Compound & Symmetry & System & Functional & Mean atomic volume [A^3/atom] & expt. \\
\hline
ordered W$_{0.5}$Mo$_{0.5}$O$_3$ & #11 & - & SevenNet-0 (machine-learned potential) & 14.5 & - \\
Sr$_2$HfSnO$_6$ & #123 & - & PBEsol & 13.6 & - \\
antiperovskite Ti$_3$AlN & - & +1.5% uniaxial strain along [110] & PBE & 14.1 & - \\
Ba$_3$ZrSn$_2$O$_9$ & #123 & at 2 GPa & PET-OMat-S (machine-learned potential) & 14.7 & - \\
HfPtSe$_4$ & #12 & -1% biaxial strain in the (100) plane & rev-vdW-DF2 & 23.3 & - \\
wurtzite ZnS & #186 & -0.5% uniaxial strain along [0001] & PET-OMAD-S (machine-learned potential) & 19.2 & unstrained ZnS (P63mc): volume 19.81 Å³/atom (diffraction) \\
ordered Hf$_{0.6}$Zr$_{0.4}$O$_2$ & #139 & - & r2SCAN & 10.8 & - \\
Mg$_2$Ni$_3$P & #166 & +0.5% uniaxial strain along [0001] & MACE-MPA-0 (machine-learned potential) & 12.9 & - \\
PtNiCu3 & R3m & - & PBEsol & 12.1 & - \\
CaCuOS & #47 & - & LDA & 15.4 & - \\
Cu$_2$GaAlO$_4$ & #164 & - & SevenNet-0 (machine-learned potential) & 10.8 & - \\
Si$_3$CSn$_2$ & #156 & +1.5% biaxial strain in the (0001) plane & r2SCAN & 21.5 & - \\